[r2SCAN+rVV10 shifted to the HSE06 gap] tetragonal InK₄Br₄Cl (I4/m): zero-frequency electronic refractive index = 1.76, clamped-ion dielectric permittivity ε(∞) = 3.09, refractive index at 589 nm = 1.81, long-wavelength refractive-index anisotropy = 0.004, birefringence Δn at 589 nm = 0.006, Abbe number V_d = 18
[r2SCAN shifted to the HSE06 gap] monoclinic TiLiNaS₃ (P2₁/m): zero-frequency electronic refractive index = 2.65, clamped-ion dielectric permittivity ε(∞) = 7.05, refractive index at 589 nm = 3.43, long-wavelength refractive-index anisotropy = 0.384, birefringence Δn at 589 nm = 1.398, direct absorption onset at α = 1 μm⁻¹ = 1.86 eV
[r2SCAN shifted to the HSE06 gap] cubic CdO (Pm-3n): zero-frequency electronic refractive index = 2.03, clamped-ion dielectric permittivity ε(∞) = 4.10, refractive index at 589 nm = 2.12, direct absorption onset at α = 1 μm⁻¹ = 1.56 eV, computed absorption onset energy minus bandgap = 0.00 eV, direct absorption onset at α = 10 μm⁻¹ = 2.11 eV; vs observed: CdO (Fm-3m): refractive index = 2.49 (at 671 nm, lithium light), electronic permittivity = 5.4
[r2SCAN+U shifted to the HSE06 gap] triclinic Co₄TeO₈ (P-1): zero-frequency electronic refractive index = 2.16, clamped-ion dielectric permittivity ε(∞) = 4.66, refractive index at 589 nm = 2.35, long-wavelength refractive-index anisotropy = 0.364, birefringence Δn at 589 nm = 0.559, direct absorption onset at α = 1 μm⁻¹ = 2.41 eV
[r2SCAN shifted to the HSE06 gap] AgNb3O8 (P21/c): zero-frequency electronic refractive index = 2.30, clamped-ion dielectric permittivity ε(∞) = 5.30, refractive index at 589 nm = 2.40, long-wavelength refractive-index anisotropy = 0.117, birefringence Δn at 589 nm = 0.142, Abbe number V_d = 16
[r2SCAN+rVV10 shifted to the HSE06 gap] Ca3Ga2Cl8 (C2/m): zero-frequency electronic refractive index = 1.77, clamped-ion dielectric permittivity ε(∞) = 3.12, refractive index at 589 nm = 1.81, long-wavelength refractive-index anisotropy = 0.005, birefringence Δn at 589 nm = 0.005, Abbe number V_d = 26
[r2SCAN shifted to the HSE06 gap] BaMgAsH (P3m1): zero-frequency electronic refractive index = 2.66, clamped-ion dielectric permittivity ε(∞) = 7.07, refractive index at 589 nm = 2.98, long-wavelength refractive-index anisotropy = 0.079, birefringence Δn at 589 nm = 0.109, direct absorption onset at α = 1 μm⁻¹ = 2.93 eV
[r2SCAN+rVV10 shifted to the HSE06 gap] monoclinic PaOCl (C2/m): zero-frequency electronic refractive index = 3.34, clamped-ion dielectric permittivity ε(∞) = 11.2, refractive index at 589 nm = 2.76, long-wavelength refractive-index anisotropy = 0.651, birefringence Δn at 589 nm = 0.622, direct absorption onset at α = 1 μm⁻¹ = 1.25 eV
[r2SCAN+rVV10 shifted to the HSE06 gap] Fr2LiDyI6 (Fm-3m) (remark: 4f levels left out): zero-frequency electronic refractive index = 1.97, clamped-ion dielectric permittivity ε(∞) = 3.89, refractive index at 589 nm = 2.04, Abbe number V_d = 20, direct absorption onset at α = 1 μm⁻¹ = 4.25 eV, computed absorption onset energy minus bandgap = 0.18 eV
[r2SCAN+rVV10 shifted to the HSE06 gap] triclinic C₁₄H₁₁CrNO₂ (P-1): zero-frequency electronic refractive index = 1.98, clamped-ion dielectric permittivity ε(∞) = 3.91, refractive index at 589 nm = 2.12, long-wavelength refractive-index anisotropy = 0.263, birefringence Δn at 589 nm = 0.373, Abbe number V_d = 5.5
[r2SCAN shifted to the HSE06 gap] monoclinic Al₉KO₁₄ (P2₁/c): zero-frequency electronic refractive index = 1.63, clamped-ion dielectric permittivity ε(∞) = 2.65, refractive index at 589 nm = 1.64, long-wavelength refractive-index anisotropy = 0.007, birefringence Δn at 589 nm = 0.008, Abbe number V_d = 74
[r2SCAN+rVV10 shifted to the HSE06 gap] Rb3CeY2Te6 (C2/m): zero-frequency electronic refractive index = 2.24, clamped-ion dielectric permittivity ε(∞) = 5.04, refractive index at 589 nm = 2.36, long-wavelength refractive-index anisotropy = 0.109, birefringence Δn at 589 nm = 0.144, direct absorption onset at α = 1 μm⁻¹ = 3.59 eV
[r2SCAN+rVV10 shifted to the HSE06 gap] trigonal Cm₂SnI₂ (P-3m1): zero-frequency electronic refractive index = 3.81, clamped-ion dielectric permittivity ε(∞) = 14.5, refractive index at 589 nm = 2.33, long-wavelength refractive-index anisotropy = 1.282, birefringence Δn at 589 nm = 1.324, direct absorption onset at α = 1 μm⁻¹ = 0.60 eV
[r2SCAN+rVV10 shifted to the HSE06 gap] monoclinic C₄H₅ErN₂O₇S (P2₁/c): zero-frequency electronic refractive index = 1.72, clamped-ion dielectric permittivity ε(∞) = 2.95, refractive index at 589 nm = 1.75, long-wavelength refractive-index anisotropy = 0.193, birefringence Δn at 589 nm = 0.216, Abbe number V_d = 37
[r2SCAN+U shifted to the HSE06 gap] BiNiNpO6 (P-31c): zero-frequency electronic refractive index = 2.47, clamped-ion dielectric permittivity ε(∞) = 6.09, refractive index at 589 nm = 2.66, long-wavelength refractive-index anisotropy = 0.035, birefringence Δn at 589 nm = 0.084, direct absorption onset at α = 1 μm⁻¹ = 1.87 eV
[r2SCAN shifted to the HSE06 gap] monoclinic Au₂AmS₄O₁₆ (C2/m): zero-frequency electronic refractive index = 1.89, clamped-ion dielectric permittivity ε(∞) = 3.57, refractive index at 589 nm = 2.28, long-wavelength refractive-index anisotropy = 0.272, birefringence Δn at 589 nm = 0.960, direct absorption onset at α = 1 μm⁻¹ = 1.98 eV
[r2SCAN shifted to the HSE06 gap] rhombohedral BiLa₃K₄O₈ (R-3m): zero-frequency electronic refractive index = 1.96, clamped-ion dielectric permittivity ε(∞) = 3.84, refractive index at 589 nm = 2.01, long-wavelength refractive-index anisotropy = 0.124, birefringence Δn at 589 nm = 0.136, Abbe number V_d = 25
[r2SCAN+rVV10 shifted to the HSE06 gap] K2Ag2ThS4 (C2/m): zero-frequency electronic refractive index = 2.31, clamped-ion dielectric permittivity ε(∞) = 5.33, refractive index at 589 nm = 2.45, long-wavelength refractive-index anisotropy = 0.130, birefringence Δn at 589 nm = 0.174, direct absorption onset at α = 1 μm⁻¹ = 2.84 eV
[r2SCAN+U shifted to the HSE06 gap] Ruddlesden-Popper Mn₃Ca₄O₁₀: zero-frequency electronic refractive index = 2.41, clamped-ion dielectric permittivity ε(∞) = 5.80, refractive index at 589 nm = 2.63, long-wavelength refractive-index anisotropy = 0.028, birefringence Δn at 589 nm = 0.089, direct absorption onset at α = 1 μm⁻¹ = 2.72 eV
[r2SCAN shifted to the HSE06 gap+SOC] tetragonal TlK₃I₄ (I4/mmm): zero-frequency electronic refractive index = 1.92, clamped-ion dielectric permittivity ε(∞) = 3.69, refractive index at 589 nm = 2.02, long-wavelength refractive-index anisotropy = 0.040, birefringence Δn at 589 nm = 0.073, Abbe number V_d = 11
[r2SCAN shifted to the HSE06 gap] orthorhombic HfBa₂OS₃ (Immm): zero-frequency electronic refractive index = 2.30, clamped-ion dielectric permittivity ε(∞) = 5.29, refractive index at 589 nm = 2.42, long-wavelength refractive-index anisotropy = 0.144, birefringence Δn at 589 nm = 0.197, direct absorption onset at α = 1 μm⁻¹ = 2.85 eV
[r2SCAN shifted to the HSE06 gap] monoclinic Cd₅CaO₆ (C2/m): zero-frequency electronic refractive index = 2.18, clamped-ion dielectric permittivity ε(∞) = 4.77, refractive index at 589 nm = 2.31, long-wavelength refractive-index anisotropy = 0.002, birefringence Δn at 589 nm = 0.002, direct absorption onset at α = 1 μm⁻¹ = 2.75 eV
[r2SCAN shifted to the HSE06 gap] tetragonal NbRhO₄ (I4₁md): zero-frequency electronic refractive index = 2.67, clamped-ion dielectric permittivity ε(∞) = 7.13, refractive index at 589 nm = 2.88, long-wavelength refractive-index anisotropy = 0.059, birefringence Δn at 589 nm = 0.036, direct absorption onset at α = 1 μm⁻¹ = 2.64 eV
[r2SCAN shifted to the HSE06 gap] trigonal RhPtSbO₆ (P-31c): zero-frequency electronic refractive index = 2.57, clamped-ion dielectric permittivity ε(∞) = 6.58, refractive index at 589 nm = 2.77, long-wavelength refractive-index anisotropy = 0.124, birefringence Δn at 589 nm = 0.124, direct absorption onset at α = 1 μm⁻¹ = 2.41 eV